[DFT-PBEsol] Al9NiRu2Ti4 (P4mm, #99), +3% uniaxial strain along [001]: average DOS within approximately ±0.4 eV of the Fermi level = 0.693 states/eV per atom, strain energy = 4.322 meV per atom, σ (uniaxial, tension positive) = 3.520 GPa
[PET-OMat-S (machine-learned potential)] AlMo4Ru5 (P4/mmm, #123): Voigt–Reuss–Hill shear modulus = 103.0 GPa, Hill-averaged Young's modulus = 271.9 GPa, C11 = 401.2 GPa, C12 = 131.0 GPa, C13 = 221.4 GPa, C33 = 321.5 GPa
[r2SCAN0] C5H13N3O3 (P-1, #2): calculated minimum direct band gap = 6.839 eV
[rMS-RPBEl] Sc3SnP2 (P63/mmc): cell volume per atom = 21.2 Å3/atom
[mBEEF] Al4HfIr5 (P4/mmm, #123): ΔEf = -1.09 eV/atom
[N12] CuGeNi6 (P-6m2, #187), +3% uniaxial strain along [1-100]: magnetic moment = 0.13 μ_B/atom
[PET-OMat-S (machine-learned potential)] Ti3Pd2PtIn3 (P-62m), +2.4% uniaxial strain along [0001]: cell volume per atom = 18.2 Å3/atom
[MACE-MPA-0 (machine-learned potential)] Si6V2W (C222, #21): bulk modulus B0 = 256 GPa
[SevenNet-0 (machine-learned potential)] Fe11Si (Cmmm): Voigt–Reuss–Hill shear modulus = 54.58 GPa, Hill-averaged Young's modulus = 146.2 GPa, polycrystalline Poisson's ratio ν (Hill average) = 0.340, polycrystalline longitudinal elastic wave velocity vl = 5.410 km s⁻¹, transverse sound velocity vt of the polycrystalline aggregate = 2.666 km s⁻¹, Debye temperature from elastic constants = 393.9 K
[DFT-r2SCAN] half-Heusler BiNiY, -1% biaxial strain in the (001) plane: cell volume per atom = 22.0 Å3/atom
[DFT-r2SCAN] CsSiH (P21/m): ΔEf = -0.15 eV/atom
[DFT-PBEsol] Cu2FeMgN (P4/mmm, #123): magnetic moment = 0.00 μ_B/atom
[WC] MnNbTa (Imma, #74), no spin: average DOS within approximately ±0.4 eV of the Fermi level = 1.073 states/eV per atom
[DFT (LDA)] C5FeTe5 (C2/c, #15) (remark: doubtful: it includes the strain energy of another functional's geometry): ΔEf = 1.48 eV/atom
[SevenNet-l3i5 (machine-learned potential)] Al8Ga4NiPtY2 (I4/mmm, #139): C44 = 25.63 GPa, polycrystalline Poisson's ratio ν (Hill average) = 0.370, polycrystalline longitudinal elastic wave velocity vl = 5.022 km s⁻¹, transverse sound velocity vt of the polycrystalline aggregate = 2.279 km s⁻¹, Debye temperature from elastic constants = 291.6 K
[DFT-r2SCAN] BiScZr (I4/mmm, #139): ΔEf = -0.58 eV/atom
[MACE-MPA-0 (machine-learned potential)] ordered Cs1.5K1.5Sb (R-3m, #166): ΔEf = -0.25 eV/atom
[PET-MAD-S 1.6+D3(BJ) (machine-learned potential)] Mg2SnTe4 (I-42m): C44 = 19.54 GPa, polycrystalline Poisson's ratio ν (Hill average) = 0.287, polycrystalline longitudinal elastic wave velocity vl = 2.902 km s⁻¹, transverse sound velocity vt of the polycrystalline aggregate = 1.586 km s⁻¹, Debye temperature from elastic constants = 160.8 K
[rVV10] Ge6H22N2O6P2 (P21/c, #14): Voigt–Reuss–Hill shear modulus = 5.59 GPa, Hill-averaged Young's modulus = 14.26 GPa, polycrystalline Poisson's ratio ν (Hill average) = 0.275
[PET-OMat-S (machine-learned potential)] CuInSeS (Cc), P1 order with 67% unlike pairs: cell volume per atom = 23.5 Å3/atom
[RS-DDH] AcInOS2 (P4/nmm): calculated band gap = 2.75 eV
[MACE-MPA-0 (machine-learned potential)] ordered GaSb0.5P1.5 (P3m1, #156): cell volume per atom = 24.6 Å3/atom
[PBEsol+D3(BJ)] beta-Ge3N4 (P63/m, #176), +3.6% shear strain between [1-100] and [11-20]: effective mass of electrons = 0.27 m0
[DFT-r2SCAN] CaFe2BiO6 (R3), spins alternating (0001) planes: average DOS within approximately ±0.2 eV of the Fermi level = 0.263 states/eV per atom, spin polarization near the Fermi level = -93.19 %, maximum local spin moment = 3.923 Bohr magnetons, energy difference E − E(FM start) = 10.87 meV per Fe atom
[DFT (LDA)] CGeSi2 (Cmm2, #35): average DOS within approximately ±0.4 eV of the Fermi level = 0.058 states/eV per atom
[SCAN] Na2PtC6N6 (P-31m), +1.5% biaxial strain in the (0001) plane: calculated band gap = 6.20 eV
[optB88-vdW] CO2 (P42/mnm, #136): cell volume per atom = 13.6 Å3/atom; vs experimental value: CO2 (Pa-3): volume 14.82 Å³/atom (150 K, diffraction)
[SevenNet-0 (machine-learned potential)] Nb6WSi (Pm-3), on the lattice of V6WSi: polycrystalline longitudinal elastic wave velocity vl = 7.907 km s⁻¹, transverse sound velocity vt of the polycrystalline aggregate = 3.238 km s⁻¹, Debye temperature from elastic constants = 455.3 K
[PBEsol+DMFT] GaPdRhTi (F-43m, #216): largest long-lived d-shell local moment in the paramagnetic state = 0.155 Bohr magnetons, maximum short-time (τ = 0) d-shell moment = 1.545 Bohr magnetons, m*/m_band = 1.144
[PBEsol+DMFT] CrPt12Sn3 (P4/mmm, #123), on the lattice of CrNi12Sn3: largest long-lived d-shell local moment in the paramagnetic state = 2.626 Bohr magnetons, maximum short-time (τ = 0) d-shell moment = 3.060 Bohr magnetons
[optB88-vdW] L21 AlCo2Mn: cell volume per atom = 11.4 Å3/atom
[PET-OMat-S (machine-learned potential)] FeLi2Ni9 (P4/mmm, #123): cell volume per atom = 10.8 Å3/atom